PbO2 (space group P4/nmm) was studied in DFT (r2SCAN), where its cell volume per atom equals 18.0 Å^3/atom. Measurements on PbO2 (P42/mnm) find a volume of 13.88 Å³/atom (diffraction). Sc2Mg2Zr4Nb2Al9 (space group P-6m2) was studied in DFT (r2SCAN) (remark: the magnetic order is undecided), where its net spin moment equals 0.11 μB per atom. Mo36N19 (space group Cm) was studied in DFT (r2SCAN), where its E_form equals -0.36 eV/atom. Within DFT (r2SCAN), Zr10C9 (space group C2/c) is found to have an E_form of -0.99 eV/atom.